Simulation summary

Sb4SSeTe4 [R3m], neutral Se interstitial, 40-atom cell, from the pure elements
functional: rVV10
ΔEf: 2.06 eV

calcium niobium nitride (Ca2NbN3) [C2/c, no. 15], (100) slab, t_film = 9.2 Å
functional: HSE06
⟨dNN⟩: 2.065 Å
z_max − z_min of the slab's atomic positions: 7.359 Å
minimum atomic pair distance r_min: 1.897 Å

Ca3AsP2 [P-62m, no. 189], neutral P-site vacancy (V_P), 36-site supercell
functional: PBEsol
total spin moment per cell: 1 μB
largest on-site spin moment: 0.042 μB

CsGaS3 [P21/c], neutral S vacancy (site 2 of 3), 40-atom cell
functional: GW (G₀W₀@r2SCAN)
calculated maximum gap around the Fermi energy: 4.700 eV
calculated HOMO-LUMO gap: 4.700 eV
expt.: undoped CsGaS3 (P21/c): band gap 2.78 eV (powder, optical absorption edge)